formula; symmetry; case; lab value; functional; remark; net moment [μB/atom]
LaMnSb2; P4/nmm; -; -; PBEsol+SOC; -; 0.0
Ta2Cr2AlC3; P63/mmc; -; -; r²SCAN; -; 0.4
YFeCd5; P4/mmm; -1.6% biaxial strain in the (110) plane; -; r²SCAN; not the ground state; 0.0
CrPt4Ni3; I4/mmm; -2.4% uniaxial strain along [001]; -; r²SCAN; -; 0.8
L10 FePt; P4/mmm; -; net moment = 1.7 μB/atom; r²SCAN; -; 1.8
MoCoCu2; P4/mmm; -; -; MS1; -; 0.4
TmZnAl; P6_3/mmc; -; -; HSE06; -; 0.4
CaMnO2; Pmmn; at 2 GPa; -; PBEsol; -; 1.2
Mn3Si; Pm-3n; at 2 GPa; -; r²SCAN; -; 1.2
Co5Ge; P-3m1; at 5 GPa; -; HSE06; -; 1.6
BaVBr6; R-3; -; -; HSE06; -; 0.1
Cs2RbFeF6; I4/m; spins ferromagnetic; -; LDA; -; 0.5
Cu3Au-type Ni3In; -; -; -; PBEsol; -; 0.2
BaFeRhO6; P312; at 4.5 GPa; -; r²SCAN; doubtful; 0.1
fcc cobalt; -; -; saturation moment per atom = 1.7 μB (fcc, approximate value); WC; -; 1.6
CsTiI3; P63/mmc; +2% biaxial strain in the (10-10) plane; -; HSE12; -; 0.4